Computed values

[optB88-vdW] wurtzite GaN, uniaxial [11̄00] strain of -1.2% (remark: without LO-TO splitting): highest optical phonon frequency at Γ = 658 cm^-1; vs measured: unstrained GaN (P63mc): highest zone-centre phonon 692 cm⁻¹ (300 K, inelastic x-ray scattering)
[GLLB-SC] 10H-SiC [P3m1, trigonal], uniaxial [11̄00] strain of -1%: harmonic average of the effective mass of holes over crystal directions = 0.707 m_0; vs measured: unstrained SiC (phase not stated): hole mass 1 m_e (mean value)
[r²SCAN] orthorhombic Ba₂LaCu₃O₇, biaxial ε∥ = -3%, (001) plane: unit-cell edge length a = 3.764 Å, b lattice parameter = 3.808 Å, unit-cell parameter c = 12.06 Å, mass density = 6.876 g cm⁻³, average nearest-neighbor distance ⟨dNN⟩ = 2.065 Å, shortest Ba nearest-neighbour distance = 2.692 Å; vs measured: Ba2LaCu3O7 (Pmmm): a = 3.897, b = 3.934, c = 11.791 Å (X-ray powder diffraction, on the paper's own axes)
[PBE+SOC] SnGe3Se4, sheet, -1.6% biaxial strain in its plane: effective mass of electrons = 0.16 m_0
[DFT-LDA] B2 YRh [Pm-3m]: atomic volume = 18.9 Å3/atom; vs measured: volume 19.77 Å³/atom (diffraction)
[GFN1-xTB (tight binding)] ordered Sn₀.₂Si₀.₃Ge₀.₅ [Imm2, orthorhombic]: elastic Debye temperature θD = 302.4 K
[GGA-PBEsol] RuSi [P63/mmc]: electronic DOS in a window of about ±0.2 eV centered on the Fermi energy = 0.544 states/eV per atom, mean Fermi speed = 2.382 10⁵ m/s
[GGA-PBEsol] TiPdGe₂ [Pmn2₁, orthorhombic]: atomic volume = 15.6 Å3/atom
[PBE+D3(BJ)] VSe₂ [P3̄m1, trigonal]: electronic DOS in a window of about ±0.4 eV centered on the Fermi energy = 0.630 states/eV per atom, maximum local spin moment = 0.476 μ_B
[PBE+U] CsFe₄O₅F [C2/m, monoclinic]: maximum local spin moment = 4.150 μ_B
[DFT-LDA] ordered Ge₀.₂₅Si₀.₇₅ [P2/m, monoclinic], uniaxial [100] strain of +0.5%: computed minimum vertical band gap = 0.386 eV
[GGA-PBE] ordered Hf₀.₅Zr₀.₅W₀.₅Mo₁.₅ [R3m, rhombohedral], biaxial ε∥ = -1.5%, (0001) plane: electronic DOS in a window of about ±0.2 eV centered on the Fermi energy = 0.499 states/eV per atom